Within PET-MAD-S 1.6 (machine-learned potential), HfWN₂ (#174) is found to have a bulk modulus of 283 GPa.

Within SevenNet-0 (machine-learned potential), LaYTa₂O₈ (#5) is found to have a bulk modulus of 133 GPa.

Within DFT-PBEsol, BaScGeH (#187) is found to have a bulk modulus of 50 GPa.

RhCo₃Si₄ (#146) was studied in MACE-MPA-0 (machine-learned potential), where its bulk modulus equals 240 GPa.

Within SevenNet-0 (machine-learned potential), Ti₃MoCo₂ (#42) is found to have a bulk modulus of 162 GPa.

Within PET-OMAD-S (machine-learned potential), Cu₂CaSiTe₄ (#121) is found to have a bulk modulus of 45 GPa.

Within DFT-PBE, fcc Pt (remark: doubtful) is found to have a bulk modulus of 253 GPa. Experimentally, it has a bulk modulus of 280 GPa (isothermal).

CuAlTe2 (P3m1) was studied in DFT-PBEsol, where its bulk modulus equals 55 GPa.

Ga₃P₂As (#156) was studied in DFT-PBEsol, where its bulk modulus equals 80 GPa.

Within DFT-PBEsol, CoAgAl2 (P4/mmm) is found to have a bulk modulus of 137 GPa.

Within DFT-PBE, NbAs (#187) is found to have a bulk modulus of 160 GPa. Experimentally, NbAs (tetragonal, I41md) has a bulk modulus of 180 GPa (high-pressure XRD).

Rb3BrI2 (P4/mmm) was studied in PET-OMAD-S (machine-learned potential), where its bulk modulus equals 14 GPa.

Within DFT-PBEsol, ZnAl₂O₄ spinel (#227) is found to have a bulk modulus of 202 GPa. When it is measured, the bulk modulus is 201.7 GPa (normal spinel, high-pressure powder X-ray diffraction).

Within GFN1-xTB (tight binding), Si-III is found to have a bulk modulus of 72 GPa. When it is measured, the bulk modulus is 117 GPa (Si-III (bc8), pressure derivative fixed at 5, compression).

MgHfTa₂O₈ (#3) (same cell size and shape as MgTiTa₂O₈) was studied in MACE-MPA-0 (machine-learned potential), where its bulk modulus equals 184 GPa.

Within DFT-PBEsol, B2 AuCd (#221) is found to have a bulk modulus of 119 GPa.